DFT results

Experiment gives unstrained HfO2 (monoclinic, P21/c) a thermal conductivity of 1.67 W/(m K) (311 K). According to PET-OMAD-S (machine-learned potential), monoclinic HfO2 (space group P21/c) (+1% uniaxial strain along [001]) has a lattice thermal conductivity at 300 K, averaged over x, y and z of 11.03 W/(m·K) and an orientation-averaged phonon thermal conductivity at 300 K for isotopically pure material of 11.07 W/(m·K).

At the PET-OMat-S (machine-learned potential) level, trigonal PbSr<sub>2</sub>Se<sub>3</sub> (space group P-3m1) shows a lattice thermal conductivity at 300 K, averaged over x, y and z of 1.443 W/(m·K), a κ<sub>lat</sub> ⊥ c at 300 K of 1.507 W/(m·K), a lattice contribution to the c-axis thermal conductivity at 300 K of 1.315 W/(m·K) and an orientation-averaged phonon thermal conductivity at 300 K for isotopically pure material of 1.452 W/(m·K).

Measurements on unstrained SiC (6H, P63mc) find a thermal conductivity of 273 W/(m K) (single crystal, along c, 300 K, semi-insulating). Measurements on unstrained SiC (α, P63mc) find a thermal conductivity of 500 W/(m K) (298 K) and a thermal conductivity of 490 W/(m K) (in the basal plane). At the PET-OMAD-S (machine-learned potential) level, 2H-SiC (space group P63mc) (-1.5% biaxial strain in the (11-20) plane) shows a lattice thermal conductivity at 300 K, averaged over x, y and z of 591.5 W/(m·K), a κ<sub>lat</sub> ⊥ c at 300 K of 626.4 W/(m·K), a lattice contribution to the c-axis thermal conductivity at 300 K of 521.5 W/(m·K) and an orientation-averaged phonon thermal conductivity at 300 K for isotopically pure material of 673.9 W/(m·K).

At the PET-MAD-S 1.6 (machine-learned potential) level, cubic Al<sub>6</sub>GaBN<sub>8</sub> (space group F-43m) (pressurized to 6 GPa) shows a lattice thermal conductivity at 300 K, averaged over x, y and z of 58.64 W/(m·K) and an orientation-averaged phonon thermal conductivity at 300 K for isotopically pure material of 60.66 W/(m·K).

According to r2SCAN, trigonal Al<sub>2</sub>AuAgO<sub>4</sub> (space group P-3m1) (2/2 superlattice) has a lattice thermal conductivity at 300 K, averaged over x, y and z of 36.68 W/(m·K), a κ<sub>lat</sub> ⊥ c at 300 K of 42.50 W/(m·K), a lattice contribution to the c-axis thermal conductivity at 300 K of 25.06 W/(m·K) and an orientation-averaged phonon thermal conductivity at 300 K for isotopically pure material of 36.90 W/(m·K).

As measured, SnS (Pnma) at ambient pressure has a thermal conductivity of 1.918 W/(m K) (polycrystal, 99% dense, 323 K, total conductivity from thermal diffusivity). At the PET-OMAD-S (machine-learned potential) level, orthorhombic SnS (space group Pnma) (pressurized to 2 GPa) shows a lattice thermal conductivity at 300 K, averaged over x, y and z of 2.383 W/(m·K) and an orientation-averaged phonon thermal conductivity at 300 K for isotopically pure material of 2.413 W/(m·K).

In the lab, unstrained CdSe (hexagonal, P63mc) shows a thermal conductivity of 0.09 W/(cm K), or 9 W/(m K). In the lab, unstrained CdSe (hexagonal, point group 6mm, P63mc) shows a thermal conductivity of 6.2 W/(m K) (single crystal, in the basal plane, 293 K) and a thermal conductivity of 6.9 W/(m K) (single crystal, along c, 293 K). According to PET-OMAD-S (machine-learned potential), cadmoselite (CdSe) (ε<sub>biax</sub> = +0.8% in the (11-20) plane) has a lattice thermal conductivity at 300 K, averaged over x, y and z of 8.310 W/(m·K), a κ<sub>lat</sub> ⊥ c at 300 K of 7.840 W/(m·K), a lattice contribution to the c-axis thermal conductivity at 300 K of 9.251 W/(m·K) and an orientation-averaged phonon thermal conductivity at 300 K for isotopically pure material of 8.529 W/(m·K).

At the r2SCAN level, tetragonal La<sub>2</sub>O<sub>2</sub>Te (space group I4/mmm) shows a lattice thermal conductivity at 300 K, averaged over x, y and z of 8.573 W/(m·K), a κ<sub>lat</sub> ⊥ c at 300 K of 10.57 W/(m·K), a lattice contribution to the c-axis thermal conductivity at 300 K of 4.576 W/(m·K) and an orientation-averaged phonon thermal conductivity at 300 K for isotopically pure material of 8.815 W/(m·K).

According to PET-MAD-S 1.6 (machine-learned potential), PbSi3 (space group P3m1) (remark: metallic, and in good metals electrons carry most of the heat; the lattice part leaves out scattering by electrons, so may be too high) has a lattice thermal conductivity at 300 K, averaged over x, y and z of 26.22 W/(m·K), a κ<sub>lat</sub> ⊥ c at 300 K of 31.45 W/(m·K), a lattice contribution to the c-axis thermal conductivity at 300 K of 15.77 W/(m·K) and an orientation-averaged phonon thermal conductivity at 300 K for isotopically pure material of 27.05 W/(m·K).

At the PET-OMat-S+D3(BJ) (machine-learned potential) level, tetragonal AlInP<sub>2</sub> (space group P-4m2) (ε<sub>biax</sub> = +1% in the (001) plane) shows a lattice thermal conductivity at 300 K, averaged over x, y and z of 35.53 W/(m·K), a κ<sub>lat</sub> ⊥ c at 300 K of 40.40 W/(m·K), a lattice contribution to the c-axis thermal conductivity at 300 K of 25.79 W/(m·K) and an orientation-averaged phonon thermal conductivity at 300 K for isotopically pure material of 35.62 W/(m·K).

According to PET-OMAD-S (machine-learned potential), ScAl5N6 (space group P3m1) (+3% biaxial strain in the (0001) plane) has a lattice thermal conductivity at 300 K, averaged over x, y and z of 80.29 W/(m·K), a κ<sub>lat</sub> ⊥ c at 300 K of 97.93 W/(m·K), a lattice contribution to the c-axis thermal conductivity at 300 K of 45.02 W/(m·K) and an orientation-averaged phonon thermal conductivity at 300 K for isotopically pure material of 80.34 W/(m·K).

According to r2SCAN, Mg2SeS (space group P3m1) (1 + 1 superlattice) has a lattice thermal conductivity at 300 K, averaged over x, y and z of 19.42 W/(m·K), a κ<sub>lat</sub> ⊥ c at 300 K of 21.55 W/(m·K), a lattice contribution to the c-axis thermal conductivity at 300 K of 15.16 W/(m·K) and an orientation-averaged phonon thermal conductivity at 300 K for isotopically pure material of 20.81 W/(m·K).

According to r2SCAN, half-Heusler LiZnAs (space group F-43m) has a lattice thermal conductivity at 300 K, averaged over x, y and z of 6.749 W/(m·K) and an orientation-averaged phonon thermal conductivity at 300 K for isotopically pure material of 6.984 W/(m·K).

According to PBEsol, cubic Sr<sub>4</sub>Br<sub>7</sub>Cl (space group P-43m) has a lattice thermal conductivity at 300 K, averaged over x, y and z of 1.018 W/(m·K) and an orientation-averaged phonon thermal conductivity at 300 K for isotopically pure material of 1.020 W/(m·K).

According to PET-OMAD-S+D3(BJ) (machine-learned potential), hexagonal GeSiC<sub>2</sub> (space group P-6m2) has a lattice thermal conductivity at 300 K, averaged over x, y and z of 40.16 W/(m·K), a κ<sub>lat</sub> ⊥ c at 300 K of 58.63 W/(m·K), a lattice contribution to the c-axis thermal conductivity at 300 K of 3.230 W/(m·K) and an orientation-averaged phonon thermal conductivity at 300 K for isotopically pure material of 42.68 W/(m·K).

At the PET-OMAD-S (machine-learned potential) level, trigonal Ga<sub>3</sub>P<sub>2</sub>Sb (space group P3m1) shows a lattice thermal conductivity at 300 K, averaged over x, y and z of 17.14 W/(m·K), a κ<sub>lat</sub> ⊥ c at 300 K of 19.83 W/(m·K), a lattice contribution to the c-axis thermal conductivity at 300 K of 11.75 W/(m·K) and an orientation-averaged phonon thermal conductivity at 300 K for isotopically pure material of 17.57 W/(m·K).

At the PET-OMAD-S (machine-learned potential) level, trigonal AlB<sub>2</sub>N<sub>3</sub> (space group P3m1) shows a lattice thermal conductivity at 300 K, averaged over x, y and z of 110.9 W/(m·K), a κ<sub>lat</sub> ⊥ c at 300 K of 130.1 W/(m·K), a lattice contribution to the c-axis thermal conductivity at 300 K of 72.45 W/(m·K) and an orientation-averaged phonon thermal conductivity at 300 K for isotopically pure material of 118.7 W/(m·K).

At the PET-OMAD-S (machine-learned potential) level, tetragonal Cd<sub>3</sub>MgO<sub>4</sub> (space group P-4m2) shows a lattice thermal conductivity at 300 K, averaged over x, y and z of 10.28 W/(m·K), a κ<sub>lat</sub> ⊥ c at 300 K of 12.24 W/(m·K), a lattice contribution to the c-axis thermal conductivity at 300 K of 6.359 W/(m·K) and an orientation-averaged phonon thermal conductivity at 300 K for isotopically pure material of 10.63 W/(m·K).

In the lab, unstrained TiCoSb (F-43m) shows a thermal conductivity of 19 W/(m K) (polycrystal, 295 K) and a thermal conductivity of 12 W/(m K) (300 K). In the lab, unstrained TiCoSb (half-Heusler, F-43m) shows a thermal conductivity of 24 W/(m K) (298 K). At the PET-OMAD-S (machine-learned potential) level, half-Heusler TiCoSb (space group F-43m) (+2.4% biaxial strain in the (001) plane) shows a lattice thermal conductivity at 300 K, averaged over x, y and z of 15.80 W/(m·K), a κ<sub>lat</sub> ⊥ c at 300 K of 15.11 W/(m·K), a lattice contribution to the c-axis thermal conductivity at 300 K of 17.18 W/(m·K) and an orientation-averaged phonon thermal conductivity at 300 K for isotopically pure material of 16.12 W/(m·K).

At the PET-MAD-S 1.6 (machine-learned potential) level, InAl2PAs2 (space group I-4m2) (-2% uniaxial strain along [110]) shows a lattice thermal conductivity at 300 K, averaged over x, y and z of 20.96 W/(m·K), a κ<sub>lat</sub> ⊥ c at 300 K of 24.46 W/(m·K) and an orientation-averaged phonon thermal conductivity at 300 K for isotopically pure material of 21.00 W/(m·K).

Measurements on ZnSnP2 (I-42d) at ambient pressure find a thermal conductivity of 4.2 W/(m K) (polycrystal, 300 K, flash thermal diffusivity). According to r2SCAN, ZnSnP2 (space group P-4m2) (at 4 GPa) has a lattice thermal conductivity at 300 K, averaged over x, y and z of 59.07 W/(m·K), a κ<sub>lat</sub> ⊥ c at 300 K of 61.27 W/(m·K), a lattice contribution to the c-axis thermal conductivity at 300 K of 54.68 W/(m·K) and an orientation-averaged phonon thermal conductivity at 300 K for isotopically pure material of 72.48 W/(m·K).

At the PET-OMat-S (machine-learned potential) level, orthorhombic AuRbS (space group Cmcm) (remark: doubtful: it relaxed to a cell whose proportions differ from the given one's by over 8%) shows a lattice thermal conductivity at 300 K, averaged over x, y and z of 0.630 W/(m·K) and an orientation-averaged phonon thermal conductivity at 300 K for isotopically pure material of 0.631 W/(m·K).

At the PET-OMat-S (machine-learned potential) level, ilmenite-type ZnSnO3 (space group R-3) shows a lattice thermal conductivity at 300 K, averaged over x, y and z of 5.051 W/(m·K), a κ<sub>lat</sub> ⊥ c at 300 K of 5.529 W/(m·K), a lattice contribution to the c-axis thermal conductivity at 300 K of 4.095 W/(m·K) and an orientation-averaged phonon thermal conductivity at 300 K for isotopically pure material of 5.104 W/(m·K).

At the PET-OMAD-S+D3(BJ) (machine-learned potential) level, tetragonal Al<sub>5</sub>GaAs<sub>6</sub> (space group P-4m2) shows a lattice thermal conductivity at 300 K, averaged over x, y and z of 34.80 W/(m·K), a κ<sub>lat</sub> ⊥ c at 300 K of 37.48 W/(m·K), a lattice contribution to the c-axis thermal conductivity at 300 K of 29.43 W/(m·K) and an orientation-averaged phonon thermal conductivity at 300 K for isotopically pure material of 34.98 W/(m·K).